1. Zn3CoS4 in I-42m: DFT-r2SCAN largest local moment 2.36 Bohr magnetons, magnetization 0.00 T, min(E_non-FM) − EFM -11 meV per magnetic atom
2. Co3Te8 in R-3: r²SCAN+rVV10 largest local moment 0.52 Bohr magnetons, magnetization 0.04 T, modulus of the electron spin polarization P(EF) 84 %, min(E_non-FM) − EFM 5 meV per magnetic atom
3. FeZnGa2 in P4_2/mnm: DFT-r2SCAN largest local moment 1.69 Bohr magnetons, magnetization 0.00 T, modulus of the electron spin polarization P(EF) 0.00 %, min(E_non-FM) − EFM -9 meV per magnetic atom
4. LiMnAu6 in Fm-3m: DFT-r2SCAN largest local moment 4.38 Bohr magnetons, magnetization 0.00 T, modulus of the electron spin polarization P(EF) 0.00 %, min(E_non-FM) − EFM -64 meV per magnetic atom
5. Co4Mn19Se14 in P-4m2: DFT-r2SCAN largest local moment 4.25 Bohr magnetons, magnetization 0.34 T, modulus of the electron spin polarization P(EF) 73 %, min(E_non-FM) − EFM -88 meV per magnetic atom
6. Ni2O3 in R-3c: r²SCAN+U largest local moment 1.17 Bohr magnetons, magnetization 0.51 T, modulus of the electron spin polarization P(EF) 100 %, min(E_non-FM) − EFM 36 meV per magnetic atom
7. CuPd4O5 in P42/m: r²SCAN+U (remark: the magnetic order is undecided) largest local moment 0.62 Bohr magnetons, magnetization 0.09 T, modulus of the electron spin polarization P(EF) 52 %, min(E_non-FM) − EFM -1.1 meV per magnetic atom
8. Fe3Te in P4/nmm: DFT-r2SCAN (remark: the magnetic order is undecided) largest local moment 2.96 Bohr magnetons, magnetization 1.34 T, modulus of the electron spin polarization P(EF) 50 %, min(E_non-FM) − EFM 0.0 meV per magnetic atom
9. WFe2B3 in Cmcm: DFT-r2SCAN largest local moment 2.30 Bohr magnetons, magnetization 0.00 T, modulus of the electron spin polarization P(EF) 0.00 %, min(E_non-FM) − EFM -17.7 meV per magnetic atom
10. A15 Nb3Sn in Pm-3n: DFT-r2SCAN (remark: the magnetic order is undecided) largest local moment 0.10 Bohr magnetons, magnetization 0.08 T, modulus of the electron spin polarization P(EF) 19 %, min(E_non-FM) − EFM 2 meV per magnetic atom
11. Fe2Co in P-3m1: DFT-r2SCAN largest local moment 2.84 Bohr magnetons, magnetization 2.48 T, modulus of the electron spin polarization P(EF) 26 %, min(E_non-FM) − EFM 270 meV per magnetic atom; vs observed: Fe2Co (phase not stated): saturation magnetisation = 2.43 T (298 K, saturation induction, approximate composition)
12. MnIr2Se4 in C2/m: DFT-r2SCAN largest local moment 4.26 Bohr magnetons, magnetization 0.00 T, min(E_non-FM) − EFM -28 meV per magnetic atom
13. Pb3BiNiNb3O13 in P3_1: DFT-r2SCAN largest local moment 1.64 Bohr magnetons, magnetization 0.00 T, min(E_non-FM) − EFM -2 meV per magnetic atom
14. CrHfSbO6 in P2_1/c: r²SCAN+U largest local moment 2.40 Bohr magnetons, magnetization 0.00 T, min(E_non-FM) − EFM -6 meV per magnetic atom
15. Ti6CrFe14AlSi6 in R-3: DFT-r2SCAN largest local moment 1.15 Bohr magnetons, magnetization 0.00 T, min(E_non-FM) − EFM -79 meV per magnetic atom
16. W4O7 in Fd-3m: r²SCAN+U (remark: the magnetic order is undecided) largest local moment 1.39 Bohr magnetons, magnetization 0.00 T
17. CuMoO4 in P2_1/c: r²SCAN+U largest local moment 0.72 Bohr magnetons, magnetization 0.00 T, min(E_non-FM) − EFM -3 meV per magnetic atom
18. Gd2CuTiO6 in P2_1/m: r²SCAN+U largest local moment 6.86 Bohr magnetons, magnetization 0.00 T, min(E_non-FM) − EFM -37 meV per magnetic atom
19. Ni7O8 in Fm-3m: r²SCANh largest local moment 1.66 Bohr magnetons, magnetization 0.00 T, min(E_non-FM) − EFM -117 meV per magnetic atom
20. Mn7Fe2S8 in R-3m: DFT-r2SCAN largest local moment 4.43 Bohr magnetons, magnetization 0.00 T
21. Bi2FeScO6 in Pc: r²SCAN+U largest local moment 3.93 Bohr magnetons, magnetization 0.00 T, min(E_non-FM) − EFM -59 meV per magnetic atom
22. BiFeO4 in I4_1md: r²SCAN+U largest local moment 3.99 Bohr magnetons, magnetization 0.00 T, min(E_non-FM) − EFM -104 meV per magnetic atom
23. CuPt2AuO6 in Cmmm: r²SCAN+U (remark: the magnetic order is undecided) largest local moment 0.07 Bohr magnetons, magnetization 0.05 T, modulus of the electron spin polarization P(EF) 15 %
24. MgCoMo4O8 in F-43m: r²SCAN+U largest local moment 2.51 Bohr magnetons, magnetization 0.00 T, min(E_non-FM) − EFM -195 meV per magnetic atom
25. Ca5Co2Sc2O12 in C2: r²SCAN+U (remark: the magnetic order is undecided) largest local moment 1.02 Bohr magnetons, magnetization 0.00 T, min(E_non-FM) − EFM 0.0 meV per magnetic atom
26. SrNiH3 in P6_3/mmc: DFT-r2SCAN (remark: the magnetic order is undecided) largest local moment 0.24 Bohr magnetons, magnetization 0.00 T, modulus of the electron spin polarization P(EF) 0.00 %, min(E_non-FM) − EFM -2 meV per magnetic atom
27. MnAlSi in C2/c: r²SCAN+rVV10 largest local moment 1.55 Bohr magnetons, magnetization 0.00 T, min(E_non-FM) − EFM -228.4 meV per magnetic atom
28. CrSiS3 in P-1: r²SCAN+rVV10 largest local moment 3.32 Bohr magnetons, magnetization 0.00 T, min(E_non-FM) − EFM -31 meV per magnetic atom
29. Mn2BeB in Amm2: DFT-r2SCAN largest local moment 2.52 Bohr magnetons, magnetization 1.50 T, modulus of the electron spin polarization P(EF) 28 %, min(E_non-FM) − EFM 32 meV per magnetic atom
30. 3R-CuCrO2: DFT-r2SCAN largest local moment 2.41 Bohr magnetons, magnetization 0.00 T, min(E_non-FM) − EFM -17 meV per magnetic atom; vs observed: ordered moment = 2.8 μB (for Cr, give or take 0.2, the largest moment of an elliptical helix, at 5 K, by neutron diffraction, on a single crystal)
31. Sc2Mg6N in P-3m1: DFT-r2SCAN largest local moment 0.28 Bohr magnetons, magnetization 0.00 T, modulus of the electron spin polarization P(EF) 0.00 %, min(E_non-FM) − EFM -10 meV per magnetic atom
32. V5MoSi2 in P-4m2: DFT-r2SCAN (remark: the magnetic order is undecided) largest local moment 0.13 Bohr magnetons, magnetization 0.07 T, modulus of the electron spin polarization P(EF) 33 %, min(E_non-FM) − EFM 1 meV per magnetic atom